Simulation summary

We ran PBE on Cd<sub>2</sub>Sn<sub>4</sub>S<sub>3</sub>Se<sub>3</sub> (P2/m) (remark: doubtful: so small a gap may close between the k-points) and found that its computed bandgap is 0.03 eV.
In experiments on C (graphene), the band gap is 0.0 eV (monolayer, large-area graphene, zero-gap). We ran PW91 on a sheet of C (R-3m) (2 layers) (remark: doubtful: so small a gap may close between the k-points) and found that its computed bandgap is 0.02 eV.
We ran PBEsol on the (010) surface of platinum palladium silicide PtPdSi<sub>2</sub> (P2<sub>1</sub>/m) (7.2 Å film) and found that its computed bandgap is 0.00 eV.
When a (110) slab of table salt (about 8 Å thick, with Ag for the outermost Na) is calculated with HSE06@PBE, the computed bandgap is 3.73 eV.
We ran HSE03 on the (100) surface of lead tin selenide PbSn<sub>4</sub>Se<sub>5</sub> (I4/mmm) (4.2 Å film) and found that its computed bandgap is 1.58 eV.
When Al<sub>4</sub>P<sub>3</sub>Sb (Pmm2) is calculated with LDA, the computed bandgap is 0.40 eV.
Measurements on bulk Ga0.5In0.5P (CuPt-ordered, R3m) find a band gap of 1.85 eV (298 K, ordered alloy, smallest gap observed). We ran HSE06@PBE on the (11-20) surface of CuPt-ordered InGaP<sub>2</sub> (R3m) (6.1 Å film) and found that its computed bandgap is 1.21 eV.
We ran vdW-DF-cx on the tantalum zirconium telluride TaZrTe<sub>4</sub> (P2/m) and found that its computed bandgap is 0.00 eV.
We ran PBE on a (10-10) slab of Pd-Au-Sn compound PdAuSn<sub>2</sub> (about 15 Å thick, with In for the outermost Sn) and found that its computed bandgap is 0.00 eV.
We ran HSE06@PBE on HfZrBr4Cl4 (P2) and found that its computed bandgap is 4.36 eV.
We ran HSE06 on Ge3Si (P3m1) and found that its computed bandgap is 0.54 eV.
As measured, CrTaO4 (alloy, P42/mnm) has a band gap of 2.82 eV (UV-vis diffuse reflectance). We ran r2SCAN+rVV10 on chromium tantalate (I4<sub>1</sub>md) and found that its computed bandgap is 1.95 eV.
When Sr2NI (R-3m) is calculated with GLLB-SC, the computed bandgap is 4.15 eV.
When the (001) surface of Ti-Ru compound TiRu<sub>2</sub> (I4<sub>1</sub>/amd) (5.9 Å film) is calculated with PBEsol, the computed bandgap is 0.00 eV.
We ran PBE on the (100) surface of Pt-Ni compound PtNi<sub>2</sub> (Immm) (4.0 Å film) and found that its computed bandgap is 0.00 eV.
We ran PBE on the (100) surface of tantalum niobium nitride TaNbN<sub>2</sub> (Imm2) (7.3 Å film) and found that its computed bandgap is 0.00 eV.